PtNiF2 (space group R-3m), +2.4% biaxial strain in the (0001) plane by r2SCAN+rVV10 => lattice constant a 2.814 Å, lattice constant c 25.45 Å, density 8.326 g/cm³, mean distance to the nearest neighbour 2.180 Å, shortest distance from F to its first shell of neighbours 1.968 Å, longest distance from F to its first shell of neighbours 1.968 Å
MoNb3CrN5 (space group Imm2) by SevenNet-l3i5 (machine-learned potential) => energy of formation -0.64 eV per atom
Hf2Ti2MoIr3 (space group I-4m2), +0.5% biaxial strain in the (001) plane by r²SCAN => strain normal to the (001) plane -0.353 %
C6H5ClN2 (space group P-1) by PET-MAD-S 1.6+D3(BJ) (machine-learned potential) => energy of formation -0.07 eV per atom
Zr3S2Se2Te2 (space group P-3m1), +2% biaxial strain in the (0001) plane by r2SCAN+D3(BJ) => volume 27.1 Å³ per atom
Cr4AgZnS8 (space group F-43m) by HSE => energy of formation -0.90 eV per atom
CuBSeS (space group P-4) by r²SCAN => energy of formation -0.31 eV per atom
Zn2Al (space group C2/c), on the lattice of Ag2Al by GGA-PBEsol => calculated band gap 0.00 eV
Bi2Si3O9 (space group P63/m), -1.2% uniaxial strain along [1-100] by r²SCAN => mean transverse strain 0.292 %
alpha-nitrogen (N), started as Pa-3 by rev-vdW-DF2 (remark: doubtful: two programs disagree under rev-vdW-DF2) => volume 21.4 Å³ per atom
Co4Pd5 (space group I4/mmm) by EAM (force field) => bulk modulus 195 GPa
Sb2CrO2S3 (space group I4/mmm), spins alternating (110) planes by GGA-PBEsol => volume 15.6 Å³ per atom
AgMnTe2 (space group R3m) by GGA-PBEsol (remark: not the ground state) => density 6.845 g/cm³, mean distance to the nearest neighbour 2.711 Å, lattice constant a 4.045 Å, mean distance from the Te site to its first shell of neighbours 2.764 Å
RbHgTlCl6 (space group P312) by HSE => calculated smallest direct gap 3.403 eV, shear modulus (Hill average) 2.83 GPa, Young's modulus (Hill average) 7.97 GPa, elastic constant C11 28.34 GPa, elastic constant C12 20.64 GPa, elastic constant C13 9.71 GPa
Mg3BN3 (space group P63/mmc) by GGA-PBEsol => lattice constant a 3.533 Å, lattice constant c 16.04 Å, density 2.408 g/cm³, mean distance to the nearest neighbour 1.743 Å [lab value: a = 3.545, c = 16.035 Å (diffraction), density = 2.4 g/cm³ (hexagonal, Mg3BN3(I), low-pressure phase, calculated from lattice parameters)]
YAgSe2 (space group C2/m), -1.5% biaxial strain in the (100) plane by SCAN+rVV10 => calculated band gap 1.97 eV
hexagonal close-packed nickel by GGA-PBEsol (remark: doubtful) => mean Fermi velocity 1.949 10⁵ m/s
AgPdNiGa (space group Pmmm) by GGA-PBEsol (remark: doubtful: it relaxed to a cell whose proportions differ from the given one's by over 8%) => density of states within about 0.2 eV of the Fermi level 0.286 states/eV per atom, mean Fermi velocity 3.745 10⁵ m/s, shear modulus (Hill average) 63.32 GPa, Young's modulus (Hill average) 168.7 GPa, Poisson's ratio (Hill average) 0.332, longitudinal speed of sound in a polycrystal 4.941 km/s
IrSn2 (space group I4/mcm), on the lattice of CoSn2 by GGA-PBEsol => calculated band gap 0.00 eV [lab value: unstrained IrSn2 (Fm-3m): band gap = 0 eV (a metal, no gap)]
Mg2ZrMnN4 (space group P2/m), on the lattice of Mg2ZrTiN4 by GGA-PBEsol => largest spin moment on one atom 2.752 μB
Ti3Sn (space group Pm-3m) by GGA-PBEsol => elastic constant C44 92.32 GPa, Poisson's ratio (Hill average) 0.364
InAl2B2Sb4P (space group Imm2) by GGA-PBEsol => energy of formation 0.13 eV per atom
CH3N3O2Se (space group P-1) by DFT-LDA (remark: doubtful) => hole mass (harmonic mean over directions) 3.853 m_e
BaCaTi2O6 (space group Pmm2) by MACE-MPA-0+D3(BJ) (machine-learned potential) => volume 12.4 Å³ per atom